Pr2Co7B3 (P6/mmm): calculated and measured properties

Volume. Calculations give 12.08 Å³/atom with r2SCAN. Experiment gives 12.15 Å³/atom (diffraction).